Computed values

K3Na3Ni4O8 (space group P1)
functional: r2SCAN+U
bulk modulus: 38 GPa

β-B2O3 (space group Cmc21)
functional: r2SCAN+rVV10
volume: 7 Å³ per atom
observed: B2O3 (P3121): volume = 9.05 Å³/atom (diffraction)

As3Ir4Sb9 (space group R3), start: r²SCAN, carriers: holes
functional: G0W0@r2SCAN, with spin-orbit coupling where it matters, at 300 K
density-of-states mass of the holes by G0W0: 0.10 mₑ

Sr2YBiO6 (space group P21/c)
functional: an optimally tuned hybrid (PBE-based, with a spin-orbit correction)
calculated excess of the least direct gap over the band gap, by the optimally tuned hybrid: 0.23 eV

InN2Y3 (space group P63/mmc), (10-12) facet
functional: r2SCAN
surface energy: 1.2 J/m²

Se2Te (space group P2/c)
functional: HSE06
calculated least direct gap: 1.36 eV

B24Ge7Sn (space group Cm), (010) facet
functional: r2SCAN
surface energy: 2.1 J/m²

montroydite (HgO), (010) facet
functional: r2SCAN+D4
ionization energy: 5.8 eV

CuInMgTe3 (space group Cm)
functional: AMSET without the carriers' screening of phonons (r2SCAN's bands fitted to HSE06's, with spin-orbit coupling)
Seebeck coefficient with 10¹⁹ electrons per cm³ at 600 K by AMSET: -212 μV/K
rate at which polar phonons scatter electrons in the pure crystal at 600 K: 45.2 per ps
share of polar phonons in the pure crystal's scattering of electrons at 600 K: 91 %

RhPt2 (space group P-3m1)
functional: r2SCAN+D3
formation energy: 0.0 eV per atom

O6Sb2Tl (space group P42/mnm)
functional: r2SCAN
volume: 13 Å³ per atom

GeSb3Se6 (space group R3)
functional: r2SCAN
ratio of the second-greatest to the greatest of the three principal plasma energies: 1
share of sunlight that a flat surface absorbs: 52 %
transmittance of daylight through a film 10 nm thick: 20 %
plasmonic quality −ε1/ε2 at 633 nm: 0.00
reflectance at 633 nm: 48 %
contrast of the reflectance between polarisations at 633 nm: 2 points